formula & space group & system & lab value & method & remark & result \\
\hline
ZrMoS4 & P-6m2 & I substituting for S (next to 3 Zr), under -1.6% of biaxial strain in the (0001) plane, 1 in 16 & - & LDA & - & N(E) within ~0.4 eV of E_F 0.248 states/eV per atom \\
ordered TiVSi0.5Ge1.5 & Fmm2, no. 42 & - & - & TPSS & doubtful: it includes the strain energy of another functional's geometry & ΔE_mix vs. Pmm2 TiVGe2 and Pmm2 TiVSi2 7.898 meV atom⁻¹ \\
ordered W0.75Mo0.25B2 & P3m1, no. 156 & N_i^0, 48-atom cell, μ_i = μ_i(pure element) & - & MACE-MPA-0 (machine-learned potential) & - & formation energy 2.10 eV \\
delta-tungsten carbide (11-20) surface & - & 7.3 Å thick film & - & PBE & - & N(E) within ~0.2 eV of E_F 0.401 states/eV per atom \\
ordered Sn0.5Ge0.5Se & Pmc2_1, no. 26 & nanosheet, 3-layer-thick film & - & MS2 & doubtful & CBM depth below vacuum 3.36 eV \\
vanadium aluminum carbide MAX phase (10-10) surface & - & 5.0 Å thick film & - & PBEsol & - & surface energy γ 3.14 J m-2 \\
metacinnabar (mercuric sulfide) & - & - & volume = 25.05 Å³/atom (diffraction) & PBEsol & - & volume per atom 25.5 Å³ per atom \\
FeB-type TiSi & Pnma & (100) surface, 6.5 Å film & - & PBEsol & doubtful & N(E) within ~0.2 eV of E_F 0.552 states/eV per atom \\
P1 Si7 & R-3m, no. 166 & near pair & - & PBEsol & - & minimum P–P separation 2.619 Å \\
ordered InAs0.25Sb0.75 & Amm2, no. 38 & - & - & SevenNet-l3i5 (machine-learned potential) & - & volume per atom 34.8 Å³ per atom \\
4Hc-TaSe2 & P63mc & sheet, 1 layer & - & PBE+D3(BJ) & - & cleavage energy 0.58 J m-2 \\
CaMnBi2 & P4/nmm & - & ordered moment = 3.73 μB (for Mn, at 10 K, by neutron diffraction, on a powder) & PBE & not the ground state & N(E) within ~0.2 eV of E_F 0.680 states/eV per atom; degree of spin polarisation around E_F -18.99 %; maximum spin magnetic moment on a single atom 3.696 μB \\
TaC (tantalum monocarbide) & - & (110) slab, roughly 8 Å in thickness, outermost Ta sites occupied by Nb & - & r2SCAN & - & N(E) within ~0.2 eV of E_F 0.293 states/eV per atom \\
alpha-gallia (0001) surface & - & 4.5 Å thick film & - & LDA & doubtful: it includes the strain energy of another functional's geometry & surface energy γ 1.64 J m-2 \\
As2SSe2 & Cm & sheet, 1 layer & - & r2SCAN+D3(BJ) & doubtful & CBM depth below vacuum 4.23 eV \\
1T-HfS2 & P-3m1 & sheet, 3 layers & - & LDA & - & average electron effective mass 0.42 m_e \\